Simulation summary

According to DFT-PBEsol, NiPtFeMn (space group Pmmm) ((001) in-plane biaxial strain of -2.4%, no out-of-plane cell relaxation) (remark: doubtful) has an E_strained − E_unstrained of 20.82 meV atom⁻¹.
At the DFT-r2SCAN level, MoCSi (space group I4mm) (biaxial ε_∥ = +1%, (001) plane) shows a DOS within ~0.2 eV of E_F of 0.677 states/eV per atom and a mean magnitude of the group velocity on the Fermi surface of 4.400 10⁵ m/s.
According to DFT-PBE, cubic scandium nitride has a volume per atom of 11.5 Å3/atom. In experiments on ScN (Fm-3m), the volume is 11.46 Å³/atom (diffraction).
According to DFT-PBEsol, FeCoAu (space group Pmm2) has a volume per atom of 13.1 Å3/atom.
At the DFT-PBEsol level, WNb6C2N5 (space group P3m1) (biaxial ε_∥ = +0.5%, (0001) plane) shows a lattice strain Δd/d_0 of the (0001) planes of -0.192 %.
At the DFT-PBE level, Co4Ni4Si3Ge (space group Pm) (-1% uniaxial strain along [010]) shows a DOS within ~0.4 eV of E_F of 0.762 states/eV per atom, an E_strained − E_unstrained of 0.750 meV atom⁻¹ and an applied uniaxial stress (σ > 0 for tension) of -2.271 GPa.
According to DFT-r2SCAN, InKP2S7 (space group C2) (remark: doubtful: it includes the strain energy of another functional's geometry) has a formation energy of -0.66 eV per atom.
At the DFT-PBE level, ZnCdTe2 (space group P6_3mc) shows a lattice constant a of 4.517 Å, a unit-cell parameter c of 14.86 Å, a crystallographic density D_x of 5.476 g/cm^3 and a ⟨d_NN⟩ of 2.725 Å.
According to LDA (VWN), V2SSe2 (space group P-3m1) has a net magnetic moment μ of 0.77 Bohr magnetons per atom.
At the DFT-r2SCAN level, SbFeNi2O6 (space group P2_1/c) shows a maximum site-projected spin moment of 4.120 μB.
At the r2SCAN+D3(BJ) level, WTaSSe3 (space group Pm) (uniaxial strain ε = +1.5% along [100]) shows a DOS within ~0.4 eV of E_F of 0.299 states/eV per atom, an E_strained − E_unstrained of 2.508 meV atom⁻¹ and an applied uniaxial stress (σ > 0 for tension) of 2.684 GPa.
At the SCAN level, ScBN2 (space group P3m1) shows a formation energy of -0.84 eV per atom.
According to DFT-PBEsol, Ag4CaPSb (space group R3m) has a volume per atom of 19.7 Å3/atom.
According to DFT-PBEsol, Sn2Cu3Ni3 (space group Pmm2) (uniaxial strain ε = +1% along [001]) has a maximum first-shell Ni–neighbour separation r_max of 2.804 Å and a mean strain normal to the load axis of -0.363 %.
According to optB88-vdW, a nanosheet of ZrHfS4 (uniaxially strained in-plane by +3%, normal to a shortest lattice vector, remaining dimensions unchanged) has a conduction band minimum below the vacuum level of 5.50 eV.
According to DFT-PBE, Zr3Hf2N5 (space group R-3m) (uniaxial strain ε = +0.5% along [010]) has a lattice constant a of 3.237 Å, a unit-cell parameter c of 39.58 Å, a crystallographic density D_x of 9.688 g/cm^3, a ⟨d_NN⟩ of 2.273 Å, a minimum first-shell distance around Zr of 2.289 Å and a maximum first-shell Zr–neighbour separation r_max of 2.322 Å.